Computed values

Formula & Symmetry & Method & Remark & E$_{f}$ [eV atom⁻¹] & expt. \\
\hline
Ru2IrAg & Pmmm & hybrid DFT (HSE06) & doubtful: it includes the strain energy of another functional's geometry & 0.46 & - \\
Ni3B & R-3c & DFT (PBEsol) & - & -0.11 & Ni3B (orthorhombic, Pnma): formation enthalpy -88.9 kJ/mol (298 K) \\
chalcopyrite SnMgAs$_{2}$ & - & DFT (PBEsol) & - & -0.27 & - \\
Zn$_{2}$Zr$_{3}$Sc$_{2}$ & R3m, no. 160 & r²SCAN+SOC & doubtful: it includes the strain energy of another functional's geometry & -0.19 & - \\
MgNaSb & F$\bar{4}$3m, no. 216 & DFT-LDA & - & -0.47 & - \\
ZnSr$_{2}$Si$_{3}$ & Cm, no. 8 & PET-OMat-S (machine-learned potential) & - & -0.29 & - \\
PdBaO$_{3}$ & Pm$\bar{3}$m, no. 221 & DFT-LDA & - & -1.65 & - \\
KAuS & Pnma & DFT (r2SCAN) & - & -0.88 & - \\
rhombohedral perovskite CuLaO$_{3}$ & - & DFT (PBEsol) & - & -2.09 & - \\
GaMgNiRu & F$\bar{4}$3m, no. 216 & DFT (PBEsol) & - & -0.24 & - \\
Ga$_{3}$InSbAs$_{3}$ & Pm, no. 6 & SevenNet-0 (machine-learned potential) & - & -0.25 & - \\
Pt$_{2}$NbGe$_{3}$ & Pm, no. 6 & r²SCAN+SOC & doubtful: it includes the strain energy of another functional's geometry & -0.35 & - \\
CaPd2GeSi & I4mm & OFR2 & doubtful: it includes the strain energy of another functional's geometry & -0.75 & - \\
CuFeP & P4/nmm, no. 129 & DFT-LDA & doubtful: it includes the strain energy of another functional's geometry & -0.39 & - \\
RhNiMg$_{4}$ & Cmmm, no. 65 & r²SCAN-L & - & -0.27 & - \\
NbTa2Ge2Si4 & C222 & DFT (r2SCAN) & - & -0.39 & - \\
In$_{5}$N$_{2}$PAs$_{2}$ & Imm2, no. 44 & N12 & - & 0.11 & - \\
Mn2FeC6As6 & P-31m & DFT (PBEsol) & - & 1.36 & - \\
Pb4SnS3TeSe & Imm2 & DFT (PBEsol) & - & -0.47 & - \\
IrAgCu2Al4 & P3m1 & optB88-vdW & doubtful: it includes the strain energy of another functional's geometry & -0.35 & - \\
Hg$_{3}$Sn$_{2}$Se$_{2}$Te$_{3}$ & R3m, no. 160 & r²SCAN+rVV10 & - & -0.20 & - \\
InPtV$_{6}$ & Pm$\bar{3}$, no. 200 & DFT (r2SCAN) & - & -0.19 & - \\
Ni$_{2}$In$_{3}$ & Immm, no. 71 & BEEF-vdW & - & 0.06 & Ni2In3 (P-3m1): formation enthalpy -104 kJ/mol, or -0.215 eV per atom (at 298 K) \\
AlCuRu$_{2}$ & Fm$\bar{3}$m, no. 225 & r²SCAN+rVV10 & - & -0.09 & - \\